Computed values

At the DD-r2SCANH level, ordered Sc0.5In0.5N (C2/m, #12) shows a calculated band gap of 2.54 eV.

According to r2SCAN+rVV10, NaAcPb2Se2S2 (Imm2, #44) has a calculated band gap of 1.08 eV.

At the N12-SX level, SbGaO3 (Pcca, #54) shows a calculated band gap of 2.97 eV.

At the r²SCAN level, ordered Cs0.75Rb0.25HPo (Imm2, #44) shows a calculated band gap of 0.00 eV.

At the LDA level, ZrTi5O3 (P31m) shows a calculated band gap of 0.00 eV.

At the mBEEF level, BaSnN2 (I-42d) shows a calculated band gap of 1.96 eV.

At the HSE level, the cesium indium chloride CsInCl3 (R-3, #148) shows a calculated band gap of 2.39 eV. When CsInCl3 (charge-ordered distorted double perovskite, I4/m) is measured, the optical gap is 2.9 eV (300 K, optical absorbance in diamond anvil cell).

According to HSE, YSc2Rh3Ni3In3 (Imm2, #44) has a calculated band gap of 0.00 eV.

According to r2SCAN0, HfZrN2O (I4mm, #107) has a calculated band gap of 3.87 eV.

According to HSE, the lanthanum palladium manganese germanide LaPdMnGe2 (I-4m2, #119) (-1% isotropic strain within the (110) plane) has a calculated band gap of 0.00 eV.

At the HISS level, intermetallic FeCo2In4 (I4/mmm, #139) shows a calculated band gap of 0.00 eV.

At the HSE level, Cs2KRbAu4Se4 (Imm2) (-1% uniaxial strain along [100]) shows a calculated band gap of 2.59 eV.

At the DD-r2SCANH level, thortveitite (scandium disilicate) shows a calculated band gap of 8.13 eV.

At the r2SCAN+SOC level, kesterite-type CZTS (+3.6% isotropic strain within the (001) plane) shows a calculated band gap of 0.32 eV.

At the PBEsol+DMFT level, the manganese platinum germanide Mn2PtGe (P4/mmm, #123) (uniaxially strained by -3.6% along [100], zero transverse strain) shows a calculated band gap of 0.00 eV.

At the r2SCAN+D3(BJ)-ATM level, Sr2GeO4 (strontium orthogermanate) (P2_1/m, #11) (at 2 gigapascals) shows a calculated band gap of 4.59 eV.

According to mTASK, the potassium gold carbide KAuC2 (P4_2/mmc, #131) has a calculated band gap of 3.23 eV.

At the r²SCAN level, intermetallic Sc4PtIr3 (I4/mmm, #139) shows a calculated band gap of 0.00 eV.

At the HSE level, ordered Cs1.5Rb0.5CuP (Pm, #6) shows a calculated band gap of 1.58 eV.

According to PBEsol+SOC, intermetallic Mo8CrW (P-1, #2) has a calculated band gap of 0.00 eV.

At the r²SCAN level, Au2ZnCl4 (I-4) shows a calculated band gap of 1.18 eV.

According to HISS+SOC, the lead cadmium telluride Pb6CdTe7 (I4/mmm, #139) has a calculated band gap of 0.37 eV.

According to HSE, trirutile MgBi2O6 has a calculated band gap of 1.21 eV. As measured, MgBi2O6 (P42/mnm) has an optical gap of 1.61 eV (diffuse reflectance).

At the HSE level, Rb2SnCl4Br2 (I4/mmm, #139) shows a calculated band gap of 3.18 eV.

According to DD-RSH-CAM+SOC, Ta2O5 (tantalum pentoxide) (Cmmm, #65) (+3.6% isotropic strain within the (100) plane) has a calculated band gap of 4.52 eV. In experiments on unstrained Ta2O5 (phase not stated), the band gap is 4.2 eV (300 K).

At the HISS level, intermetallic ZrPtZn2 (Cmcm, #63) shows a calculated band gap of 0.00 eV.

At the LDA level, SrCP2 (R-3m, #166) shows a calculated band gap of 0.70 eV.

At the BLYP level, Li2PtO3 (lithium platinate) (C2/m, #12) (at 10 gigapascals) shows a calculated band gap of 2.15 eV. As measured, Li2PtO3 (C2/m) at ambient pressure has a band gap of 2.3 eV (UV-visible reflectance).

At the HSE level, intermetallic CaPd2Ga3 (P6/mmm, #191) shows a calculated band gap of 0.00 eV.

At the rSCAN level, ordered BeZnSe1.5Te0.5 (R3m, #160) shows a calculated band gap of 1.47 eV.

At the HSE level, the lithium lead iodide Li2PbI4 (C2/m, #12) shows a calculated band gap of 3.36 eV.

At the HSE level, the barium tin sulfide BaSnS3 (R-3c, #167) shows a calculated band gap of 0.74 eV.